At the r2SCAN-L level, NbAu₂ (P6/mmm, hexagonal) shows a volume of 17.6 Å³/atom. Experimentally, it has a volume of 16.69 Å³/atom (diffraction).